2H-TaLiS2 | DFT-r2SCAN | phonon frequency ω of the strongest Raman-active mode with ω > 50 cm⁻¹ 310 1/cm | scattering efficiency S of the strongest band at Raman shifts above 50 cm⁻¹ 5919.7 10⁻⁹ per cm and steradian | differential Raman cross-section per unit volume summed over all non-LO lines above 50 cm⁻¹ 6469.6 10⁻⁹ per cm and steradian | area fraction of the most intense Raman band among all bands above 50 cm⁻¹ (excluding longitudinal modes) 91 % | ω_max(Γ) without LO-TO splitting 442 1/cm
double perovskite TiCa2SiO6 | DFT-r2SCAN | volumetric mass density 4.11 g/cm3 | decomposition energy (negative if stable) 82 meV/atom | atomisation energy per atom 6.34 eV/atom
TiTlLi3Se4 (space group P-43m, no. 215) | r²SCAN+rVV10 | mean atomic volume 28.0 Å3/atom
SnHgTl2Se4 (space group I-42m, no. 121) | DFT-HSE06 | computed E_gap 1.13 eV; vs experiment: band gap 1.26 eV
SrCaZr2O6 (space group Pmc21) | DFT-r2SCAN | magnetic moment per atom 0.00 μ_B/atom
Ru2LaSi2 (space group P4/nmm, no. 129) | DFT-r2SCAN | magnetic moment per atom 0.00 μ_B/atom
Be2SiC2 (space group P42/nmc, no. 137) | DFT-r2SCAN | mean atomic volume 8.2 Å3/atom
ZnBeSe4C4N4 (space group P21, no. 4) | DFT-r2SCAN | volumetric mass density 2.53 g/cm3 | atomisation energy per atom 4.59 eV/atom
WAlO4 (space group C2/m, no. 12) | r²SCAN+D4 | volumetric mass density 7.73 g/cm3 | decomposition energy (negative if stable) -19 meV/atom; vs experiment: density 7.69 g/cm³ (single crystal)
BaSbO3 (space group R-3, no. 148) | DFT-r2SCAN | mean atomic volume 15.3 Å3/atom
AgLuCa2Se4 (space group Cmmm, no. 65) | r²SCAN+rVV10 | static dielectric constant ε0 21.8
Al2BeTh2Si (space group Imm2, no. 44) | DFT-r2SCAN | magnetic moment per atom 0.00 μ_B/atom